Calculated properties

SrLaRu2Ge2 (No. 99) | r2SCAN meta-GGA | lattice parameter along the a axis: 4.359 Å | c lattice constant: 7.178 Å
Hf5RuRh4, thin (110)-oriented layer, t ≈ 9 Å, outermost Rh atoms replaced with Ni | SOGGA | work function φ: 3.8 eV
Hf2Ti2VN5 (No. 166) | r2SCAN meta-GGA | electronic density of states near the Fermi level (within about 0.4 eV): 0.483 states/eV per atom
orthorhombic perovskite LaGaO3, substitutional Y on the La site, 12.5% Y-doped | B3PW91 | calculated largest eigenvalue gap in the neighborhood of the Fermi level: 5.704 eV | calculated highest occupied to lowest unoccupied eigenvalue gap: 5.704 eV; vs observed: undoped LaGaO3 (Pnma): band gap 4.4 eV